* FeRbO₂ (space group I4̄2d): r2SCAN largest local moment 3.49 μB, magnetisation μ0M 0.00 T, energy change from FM to the most stable non-FM ordering -464.5 meV per magnetic atom; vs measured: FeRbO2 (Pbca): ordered moment 3.925 μB (for Fe, neutron powder diffraction)
* LiGe₂VO₆ (space group P1̄): r2SCAN+U largest local moment 1.42 μB, magnetisation μ0M 0.00 T, energy change from FM to the most stable non-FM ordering -83.5 meV per magnetic atom; vs measured: LiGe2VO6 (P21/c): ordered moment 1.14 μB (for V, roughly, by neutron diffraction)
* Cr₃V (space group Fm3̄m): r2SCAN largest local moment 2.29 μB, magnetisation μ0M 0.11 T, absolute DOS spin polarization at EF 57 %, energy change from FM to the most stable non-FM ordering -93 meV per magnetic atom
* Ta₂Ni₄O₉ (space group Pbcn): r2SCAN+U (remark: the magnetic order is undecided) largest local moment 1.68 μB, magnetisation μ0M 0.00 T, energy change from FM to the most stable non-FM ordering -13 meV per magnetic atom
* Cs₃NiO₆ (space group P1): r2SCAN+U largest local moment 0.80 μB, magnetisation μ0M 0.15 T, energy change from FM to the most stable non-FM ordering 2 meV per magnetic atom
* FeBe₂N₂ (space group P3̄m1): r2SCAN largest local moment 3.42 μB, magnetisation μ0M 0.00 T, absolute DOS spin polarization at EF 0.0 %, energy change from FM to the most stable non-FM ordering -34 meV per magnetic atom
* BaNiTiSeS2 (space group Cmcm): r2SCAN largest local moment 0.35 μB, magnetisation μ0M 0.01 T, absolute DOS spin polarization at EF 56 %
* FePO₄ (space group Pnma): r2SCAN largest local moment 3.75 μB, magnetisation μ0M 0.00 T, energy change from FM to the most stable non-FM ordering -42.7 meV per magnetic atom